DFT results

When Y4CuZn [P4/mmm] is calculated with LDA, the formation energy is -0.17 eV atom⁻¹.
We ran r2SCAN on cinnabar-type CdTe [P3121] (+1% uniaxial strain along [1-100]) (remark: without LO-TO splitting) and found that its highest Γ-point phonon frequency is 160 cm^-1. In experiments on unstrained CdTe (F-43m), the highest zone-centre phonon is 141 cm⁻¹ (Raman scattering).